First-principles data

Compound, Space group, Case, experiment, Functional, Remark, Result
lead disulfide, Pa3̄, "substitutional indium on the lead site (InPb), 1 in 16", -, HSE06, -, calculated widest gap near the Fermi level 0.539 eV; calculated gap between filled and empty levels 0.000 eV
MgZn₅SSe₅, Pm, "neutral selenium vacancy (VSe) (site 3 of 5), 24-atom cell", -, HSE06, -, calculated widest gap near the Fermi level 1.814 eV; calculated gap between filled and empty levels 1.814 eV
barium hexafluoroplumbate(IV), R3̄m, "neutral hydrogen at an interstitial site (Hᵢ), 24-atom cell", -, HISS, doubtful, calculated widest gap near the Fermi level 2.967 eV
ordered Sb₂S₀.₅Te₂.₅, Pm, "substitutional bismuth on the tellurium site (BiTe) (site 5 of 5), 5% Bi", -, HSE06+D3(BJ), -, calculated widest gap near the Fermi level 0.266 eV; calculated gap between filled and empty levels 0.000 eV
zinc blende ZnS, F4̄3m, "substitutional silicon on the sulfur site (SiS), 1 in 16", "undoped ZnS (F-43m): band gap 3.7 eV (295 K, optical transmission)", LDA, -, calculated widest gap near the Fermi level 1.249 eV; calculated gap between filled and empty levels 0.000 eV
ordered HfS₁.₅Se₀.₅, P3m1, -, -, HSE06+D3(BJ), -, calculated widest gap near the Fermi level 1.364 eV; calculated gap between filled and empty levels 1.364 eV
zircon-type LuVO4, I41/amd, "P substituting for O, 12.5% P", undoped LuVO4 (I41/amd): band gap 3.76 eV (optical absorption), HSE06, -, calculated widest gap near the Fermi level 1.502 eV; calculated gap between filled and empty levels 1.502 eV; net spin moment of the cell 1 μB; largest spin moment on one atom 0.403 μB
La3BiO7, Cmcm, "Lu substituting for La (7-fold site), 1 in 12", -, r²SCAN, -, calculated widest gap near the Fermi level 1.797 eV; calculated gap between filled and empty levels 1.797 eV
Sr2SnO4, P42/ncm, "Cd substituting for Sn, 1 in 4", "undoped Sr2SnO4 (Cmce): optical gap 4.6 eV (roughly, at an unstated temperature, by optical absorption)", DD-r2SCANH, "doubtful: the moment doesn't fit the electron count, so bands are partly filled on this k-mesh", calculated widest gap near the Fermi level 3.168 eV; calculated gap between filled and empty levels 0.000 eV; net spin moment of the cell 1 μB; largest spin moment on one atom 0.244 μB
karrooite (MgTi2O5), Cmcm, "P substituting for O (next to 1 Mg and 3 Ti), 1 in 30", undoped MgTi2O5 (Cmcm): band gap 3.6 eV (298 K), HISS, -, calculated widest gap near the Fermi level 2.790 eV; calculated gap between filled and empty levels 2.790 eV; net spin moment of the cell 1 μB; largest spin moment on one atom 0.496 μB
triclinic CaGe₂O₅, -, "substitutional sodium on the germanium site (NaGe) (site 1 of 3), 1 in 8", -, mBEEF, doubtful, calculated widest gap near the Fermi level 2.244 eV
ordered In₀.₅Ga₀.₃₇₅Al₀.₁₂₅P, Cm, "neutral gallium vacancy (VGa) (site 1 of 2), 32-atom cell", -, PBEsol, "doubtful: the moment doesn't fit the electron count, so bands are partly filled on this k-mesh", calculated widest gap near the Fermi level 0.803 eV; calculated gap between filled and empty levels 0.000 eV
AcHgO₆I, P312, "neutral fluorine at an interstitial site (Fᵢ), 27-atom cell", -, HSE06, -, calculated widest gap near the Fermi level 2.410 eV; calculated gap between filled and empty levels 0.400 eV; net spin moment of the cell 1 μB; largest spin moment on one atom 0.151 μB
Sb4S3SeTe2, R3m, -, -, PBEsol0, -, calculated widest gap near the Fermi level 0.744 eV; calculated gap between filled and empty levels 0.744 eV
Ag₃SbF₁₂, P1̄, -, -, MS-B86bl, -, calculated widest gap near the Fermi level 1.470 eV; calculated gap between filled and empty levels 0.025 eV
Cs2AgCl3, Pnma, "neutral Cl vacancy (site 1 of 3), 48-atom cell", -, HSEsol, -, calculated widest gap near the Fermi level 2.769 eV; calculated gap between filled and empty levels 1.119 eV; net spin moment of the cell 1 μB; largest spin moment on one atom 0.228 μB